Calculated properties

When TlHCl2 (P21/m) is calculated with rVV10, the bulk modulus B$_{0}$ is 13 GPa.

When Nb$_{3}$Al$_{2}$ (P4/mbm) is calculated with DFT (PBEsol), the bulk modulus B$_{0}$ is 167 GPa.

When NaLiO2 (P63/mmc) is calculated with DFT (PBEsol), the bulk modulus B$_{0}$ is 64 GPa.

When GaSe (Fm$\bar{3}$m) is calculated with MACE-MPA-0 (machine-learned potential), the bulk modulus B$_{0}$ is 57 GPa. When GaSe (P-6m2) is measured, the bulk modulus is 28.6 GPa (the Reuss average, which is a lower bound, from measured elastic constants).

We ran DFT (PBEsol) on Ba$_{3}$MnSb$_{2}$O$_{6}$ (P$\bar{3}$m1) and found that its bulk modulus B$_{0}$ is 75 GPa.

We ran PET-OMAD-S (machine-learned potential) on Sr3PbGe2Se8 (C2) and found that its bulk modulus B$_{0}$ is 31 GPa.

We ran PET-MAD-S 1.6+D3(BJ) (machine-learned potential) on H$_{3}$SBr (R3m) (remark: doubtful: it relaxed to a cell whose proportions differ from the given one's by over 8%) and found that its bulk modulus B$_{0}$ is 16 GPa.

When NiPdAuZn (Pmmm) is calculated with hybrid DFT (HSE06) (remark: doubtful: the cell isn't fully relaxed), the bulk modulus B$_{0}$ is 141 GPa.

When RbHI$_{2}$ (I4/mcm) is calculated with DFT (PBEsol), the bulk modulus B$_{0}$ is 10 GPa.

When CrMn$_{3}$Ni$_{2}$ (Amm2) is calculated with MACE-MPA-0 (machine-learned potential), the bulk modulus B$_{0}$ is 83 GPa.

We ran PET-OMat-S (machine-learned potential) on Pd$_{5}$Au$_{2}$Sb (I4/mmm) and found that its bulk modulus B$_{0}$ is 147 GPa.

When CaAuZn2 (Cmcm) is calculated with DFT (PBEsol), the bulk modulus B$_{0}$ is 73 GPa.